- kyanite (Al<sub>2</sub>SiO<sub>5</sub>): PBEsol mean atomic volume 9.2 Å³ per atom [measured: volume = 9.19 Å³/atom (diffraction)]
- PtNi<sub>4</sub> (R-3m, #166), +2% biaxial strain in the (0001) plane, other dimensions held: rVV10 magnetic moment per atom 0.61 μB per atom
- SrPbO<sub>3</sub> (Pm-3m, #221): PBE (remark: doubtful) average DOS within approximately ±0.2 eV of the Fermi level 0.082 states/eV per atom
- 2H-AgAlO<sub>2</sub>, +1.5% biaxial strain in the (0001) plane: SevenNet-l3i5+D3(BJ) (machine-learned potential) strain energy 5.453 meV per atom, mean in-plane stress (negative in compression) 5.075 GPa
- Sn3CGe2 (I-4m2), +0.75% biaxial strain in the (001) plane: PBE strain along the (001) plane normal -0.695 %
- Y<sub>2</sub>InBN<sub>4</sub> (Cm, #8): HSE06@PBE calculated band-gap energy 1.14 eV
- Ba<sub>3</sub>GeO<sub>5</sub> (I4/mcm, #140): LDA ρ 6.410 g/cm3, avg. NN distance r<sub>NN</sub> 2.157 angstrom, lattice parameter c 11.49 angstrom, average distance from the Ge site to its 4 nearest neighbors 1.754 angstrom [measured: Ba3GeO5 (tetragonal): density = 5.79 g/cm³]
- ZrNb<sub>3</sub>Si<sub>4</sub> (Pmm2, #25): RPBE average DOS within approximately ±0.2 eV of the Fermi level 0.490 states/eV per atom
- ScInO<sub>3</sub> (R32, #155), +0.8% uniaxial strain along [11-20]: PBEsol avg. transverse strain ε<sub>T</sub> -0.281 %
- RbNaAu6S4 (Cm): PBEsol+D3(BJ) (remark: doubtful: it includes the strain energy of another functional's geometry) E<sub>f</sub> -0.14 eV/atom
- SnSi<sub>5</sub> (P3m1, #156), +2.4% biaxial strain in the (0001) plane, other dimensions held: PBEsol (remark: without LO-TO splitting) maximum zone-center phonon frequency (no LO-TO splitting) 470 cm-1
- bcc Fe (Im-3m, #229): SevenNet-l3i5 (machine-learned potential) longitudinal wave speed c<sub>L</sub> in a polycrystal 4.703 km/s, transverse wave speed c<sub>T</sub> in a polycrystalline solid 2.649 km/s, Debye temperature from elastic wave velocities 388.9 K [measured: longitudinal speed of sound = 5950 m/s (polycrystal, electrolytic), transverse speed of sound = 3.11 km/s (polycrystal, 300 K), Debye temperature = 453 K (calorimetric, heat capacity Debye fit)]
- RuCo2PtSi8 (P4/mmm): MACE-MPA-0 (machine-learned potential) bulk modulus B<sub>0</sub> 165 GPa
- TiNbRuCo (P4mm): PBE E<sub>f</sub> -0.36 eV/atom
- TiAs (Fm-3m): PBE E<sub>f</sub> -0.82 eV/atom [measured: TiAs (P63/mmc): formation enthalpy = -149.7 kJ/mol, or -0.7758 eV/atom]
- NbTe<sub>2</sub> (R3m, #160): vdW-DF-cx ab-plane ρ × λ 13.48 10⁻¹⁶ Ω m², (ρλ)_c 171.0 10⁻¹⁶ Ω m²
- AlGa2BN4 (Pm): optB88-vdW directional harmonic mean hole mass ⟨1/m<sub>h</sub>*⟩⁻¹ 0.584 mₑ
- ordered LaPd<sub>2</sub>Ga<sub>1.5</sub>Al<sub>1.5</sub> (P6/mmm, #191): PBEsol calculated band-gap energy 0.00 eV
- stannite Cu<sub>2</sub>CoSnS<sub>4</sub>: PBE mean atomic volume 19.7 Å³ per atom [measured: volume = 19.63 Å³/atom (diffraction)]
- ordered Hf<sub>0.5</sub>Zr<sub>0.5</sub>S<sub>2</sub>, freestanding sheet: HSE06@PBE calculated direct band gap 2.247 eV
- TaWSi4 (Cmmm): r2SCAN (remark: without LO-TO splitting) maximum zone-center phonon frequency (no LO-TO splitting) 409 cm-1
- Nb5Ge3 (I4/mcm), -3% biaxial strain in the (110) plane: LDA average DOS within approximately ±0.4 eV of the Fermi level 0.448 states/eV per atom
- GaAlAsSb (R3m): PET-OMat-S+D3(BJ) (machine-learned potential) shear modulus (VRH average) 32.80 GPa, Hill Young's modulus E<sub>H</sub> 83.03 GPa, c<sub>11</sub> 110.1 GPa, c<sub>12</sub> 36.52 GPa, c<sub>13</sub> 30.22 GPa, c<sub>33</sub> 117.4 GPa
- TiNbAs<sub>2</sub>Cl<sub>2</sub> (P2/m, #10): PBEsol mean atomic volume 18.9 Å³ per atom
- CoPd (R-3m, #166): PET-OMat-S (machine-learned potential) mean atomic volume 13.4 Å³ per atom
- CaBrCl (P2/m, #10), +1.2% biaxial strain in the (001) plane: rSCAN calculated direct band gap 5.398 eV
- ordered HfW<sub>0.5</sub>Mo<sub>1.5</sub>N<sub>3</sub> (P3m1, #156), -2.25% biaxial strain in the (0001) plane, other dimensions held: r2SCAN avg. NN distance r<sub>NN</sub> 2.170 angstrom, d<sub>min</sub>(W–first shell) 2.165 angstrom, longest W–neighbour distance in the first coordination sphere 2.168 angstrom
- Hf<sub>3</sub>ZrTi<sub>2</sub>N<sub>6</sub> (P-1, #2), +1.6% biaxial strain in the (001) plane, other dimensions held: r2SCAN+SOC average DOS within approximately ±0.4 eV of the Fermi level 0.377 states/eV per atom
- La<sub>2</sub>YScO<sub>6</sub> (P3m1, #156): PBE static ε<sub>r</sub> 28.2
- GeSi<sub>11</sub> (C2, #5): GFN1-xTB (tight binding) mean atomic volume 22.2 Å³ per atom
- alpha-NaS (P-62m, #189): HSEsol calculated direct band gap 2.761 eV
- SnPbSTe (Pmn21): LDA (remark: without LO-TO splitting) maximum zone-center phonon frequency (no LO-TO splitting) 231 cm-1